We ran SevenNet-0 (machine-learned potential) on Sn2GeSiO8 in Cmm2 and found that its bulk modulus is 193 GPa.
We ran PET-OMat-S (machine-learned potential) on InGaAlP3 in P3m1 and found that its bulk modulus is 70 GPa.
We ran PBE on cubic molybdic oxide and found that its bulk modulus is 210 GPa.
We ran MACE-MPA-0 (machine-learned potential) on Fe4CoPtNi2 in P4/mmm, no. 123 and found that its bulk modulus is 182 GPa.
When BAlSb2 in P-4m2, no. 115 is calculated with PBE, the bulk modulus is 66 GPa.
When Ge5STe4 in I4/mmm is calculated with PET-OMAD-S (machine-learned potential), the bulk modulus is 53 GPa.
We ran SevenNet-0 (machine-learned potential) on Cs2AgTlCl6 in P4/mmm and found that its bulk modulus is 21 GPa.
When TaMo3C4 in Pm-3m, no. 221 (lattice parameters set to TaV3C4 values) is calculated with PBEsol, the bulk modulus is 524 GPa.
We ran PET-MAD-S 1.6 (machine-learned potential) on ordered Ta0.4Nb0.6N in R-3m, no. 166 and found that its bulk modulus is 241 GPa.
When LiAg2Ge in Fm-3m, no. 225 (lattice parameters set to LiPd2Ge values) is calculated with PBEsol, the bulk modulus is 170 GPa.
When Ir2NiAgAl8 in C222, no. 21 is calculated with MACE-MPA-0 (machine-learned potential), the bulk modulus is 134 GPa.
We ran rSCAN on rock-salt VN in Fm-3m and found that its bulk modulus is 343 GPa. Experiment gives VN (Fm-3m) a bulk modulus of 268 GPa (single crystal, film, Voigt-Reuss-Hill average of measured single-crystal elastic constants).
We ran MACE-MPA-0 (machine-learned potential) on TaMoN2 in P-3m1, no. 164 and found that its bulk modulus is 378 GPa.
We ran EAM (force field) on hcp metallic silver and found that its bulk modulus is 105 GPa. Measurements on Ag (fcc, Fm-3m) find a bulk modulus of 100 GPa (commercial purity).
We ran PBE+D3 on Ba2Ag2PBi in P-6m2 and found that its bulk modulus is 39 GPa.
When BaFe2PbO6 in P4/mmm, no. 123 is calculated with MACE-MPA-0 (machine-learned potential), the bulk modulus is 153 GPa.